trigonal PbTaCSn (space group P3m1) by PBEsol => volume 20.8 Å³/atom
WNb2 (space group P-3m1), -0.5% biaxial strain in the (0001) plane by PBE => lattice constant a 4.578 Å, lattice constant c 2.853 Å, density 11.85 g/cm³, mean distance to the nearest neighbour 2.809 Å, shortest distance from Nb to its first shell of neighbours 2.809 Å, longest distance from Nb to its first shell of neighbours 2.853 Å
R8 silicon (space group R-3), -2% isotropic strain within the (0001) plane by SCC-DFTB (tight binding) => theoretical smallest direct gap 0.716 eV [experiment: unstrained Si (crystalline silicon, Fd-3m): smallest direct gap 3.35 eV (E0' transition)]
tetragonal Mg5S3Te2 (space group I-4m2) by PBEsol+D3(BJ) (remark: doubtful: it relaxed to a cell whose proportions differ from the given one's by over 8%) => volume 25.8 Å³/atom
hexagonal cesium manganese iodide (space group P63/mmc), ε_biax = +3% in the (0001) plane, all other strains zero by LDA => theoretical smallest direct gap 2.013 eV
monoclinic FeZnAsCl (space group Cm), -2.4% isotropic strain within the (001) plane by LDA (remark: doubtful) => density of states within about 0.4 eV of the Fermi level 0.949 states/eV per atom
orthorhombic In2AlGaSb3As (space group Amm2) by PET-OMat-S+D3(BJ) (machine-learned potential) => formation energy -0.08 eV/atom
4H-GeC (space group P63mc), +2% biaxial strain in the (0001) plane by LDA+SOC => electron effective mass 0.36 m_e
cubic Si4Ge3C (space group P-43m), +3% strain along [111], no Poisson relaxation by PBE => mean distance to the nearest neighbour 2.181 Å, shortest distance from Si to its first shell of neighbours 2.043 Å, longest distance from Si to its first shell of neighbours 2.082 Å
rhombohedral GaSc4N5 (space group R-3m) by PBE => theoretical smallest direct gap 1.339 eV
D022 niobium trialuminide, +2.25% isotropic strain within the (001) plane by LDA => lowest optical phonon at the zone centre (negative if imaginary) 168.9 cm⁻¹
TiNiSi (space group F-43m) by rev-vdW-DF2 => electron effective mass 0.86 m_e
monoclinic ScAl2B5As8 (space group Cm) by LDA (remark: doubtful: the gap is so narrow that the bands may be inverted) => hole mass (harmonic mean over directions) 0.224 m_e
orthorhombic Mn3PtZn4 (space group Cmmm) by WC => theoretical band gap 0.00 eV
hexagonal NbWMo2Se8 (space group P-6m2), -1.5% axial strain in the [1-100] direction by LDA => density of states within about 0.4 eV of the Fermi level 0.238 states/eV per atom
beta-germanium tetrabromide, +3% isotropic strain within the (001) plane by LDA => energy relative to the unstrained cell 3.134 meV/atom, mean in-plane stress, positive in tension 0.493 GPa
rhombohedral Hf2Cr3CN4 (space group R-3m) by PBEsol => theoretical band gap 0.00 eV
orthorhombic CaCd2S3 (space group Cmmm) by PBEsol => density of states within about 0.2 eV of the Fermi level 0.181 states/eV per atom
CsHgBr3 (space group P63mc) by PBEsol => energy relative to the Pm-3m structure -1.11 meV/atom
tetragonal Hf2Zr3N5 (space group I4/mmm), using the Hf2Ti3N5 cell parameters by LDA (remark: doubtful) => density of states within about 0.2 eV of the Fermi level 0.261 states/eV per atom
spinel cadmium indium selenide by PBEsol => theoretical band gap 0.15 eV [experiment: CdIn2Se4 (phase not stated): band gap 1.55 eV (298 K)]
L12 YPt3 by PBEsol => volume 16.8 Å³/atom [experiment: volume 16.93 Å³/atom (diffraction)]
WMoS4, 2D slab, under an in-plane biaxial strain of -1% by HSE06 => ionization potential 6.29 eV
rhombohedral Cu2Cd3P10 (space group R3m) by PBEsol => volume 18.9 Å³/atom
Hf2ZrN2 (space group R-3m), -2.4% biaxial strain in the (10-10) plane by PBE => density of states within about 0.2 eV of the Fermi level 0.378 states/eV per atom, energy relative to the unstrained cell 23.73 meV/atom, mean in-plane stress, positive in tension -11.33 GPa
YGaN2 (space group R-3m) by SCAN => electron effective mass 0.43 m_e
orthorhombic Pd2GeSi (space group Pmc21), +2% axial strain in the [001] direction by PBEsol => volume 15.2 Å³/atom
WReS4, 2D slab, uniaxial ε = +2% along the shortest lattice translation by PBEsol => work function 4.26 eV
1T-hafnium disulfide, +1% axial strain in the [1-100] direction by PBE+D3(BJ) => mean transverse strain -0.170 %
rhombohedral Sn5Si9 (space group R3m), -2.4% axial strain in the [11-20] direction by PBE => volume 25.3 Å³/atom
monoclinic Ti4NbN5 (space group C2/m), -2% axial strain in the [100] direction by PBE => lattice constant a 9.862 Å, lattice constant b 3.048 Å, lattice constant c 7.431 Å, density 6.031 g/cm³, mean distance to the nearest neighbour 2.108 Å, shortest distance from Nb to its first shell of neighbours 2.177 Å
Mo3ReS8 (space group Pmm2), -0.5% uniaxial strain along [100] by optB88-vdW => density of states within about 0.4 eV of the Fermi level 0.236 states/eV per atom